Calculated properties

| Crystal | Symmetry | Case | Method | Remark | Calculated band gap [eV] | expt. |
|---|---|---|---|---|---|---|
| Zn5SSe2Te2 | R3m | - | HSE06 | - | 1.41 | - |
| orthorhombic In2AlGaAsSb3 | Amm2 | +5.4% shear strain between [001] and [010] | LDA | - | 0.00 | - |
| trigonal ZrVTa2Ti2C6 | P3m1 | -1% biaxial strain in the (0001) plane | PBE | - | 0.00 | - |
| monoclinic MoSTe | Cm | +4.5% uniaxial strain along [001], other dimensions held | PBE+D3(BJ) | - | 0.47 | - |
| tetragonal LaMnPO | P4/nmm | at 4 GPa | PBEsol | doubtful | 0.00 | LaMnPO (P4/nmm) at ambient pressure: band gap = 1.0 eV (295 K, infrared transmission) |
| ScInAl2O6 | P-3m1 | -2% uniaxial strain along [11-20] | PBE | - | 3.05 | - |
| monoclinic AlInGa4P4As2 | Cm | +2% biaxial strain in the (100) plane | PBEsol | - | 0.85 | - |
| orthorhombic NaI | Cmmm | - | HSE06@PBE | - | 3.31 | NaI (Fm-3m): optical gap = 5.6 eV (lowest absorption peak) |
| tetragonal Ca2ScTaO6 | P4/mmm | - | r²SCAN+D3(BJ) | - | 2.44 | - |
| orthorhombic LiCuGa2S4 | Fmm2 | - | PBE+D3(BJ) | - | 1.30 | - |
| monoclinic ordered GeS0.5Te0.5 | Cm | -1.5% biaxial strain in the (100) plane | GW (G0W0@PBE) | - | 0.39 | - |
| hexagonal InS | P-6m2 | - | HSE06@PBE | - | 1.46 | InS (orthorhombic, Pnnm): band gap = 1.9 eV |
| trigonal In2GaAlN4 | P3m1 | P3m1 order with 20% unlike pairs | HSE06@PBE | - | 1.11 | - |
| orthorhombic InI | Cmcm | - | optB88-vdW | - | 1.36 | - |
| monoclinic Cu2InGaO4 | C2/m | - | HSEsol | - | 1.85 | - |
| rhombohedral LaAlH6 | R-3m | - | HSE06 | - | 3.44 | - |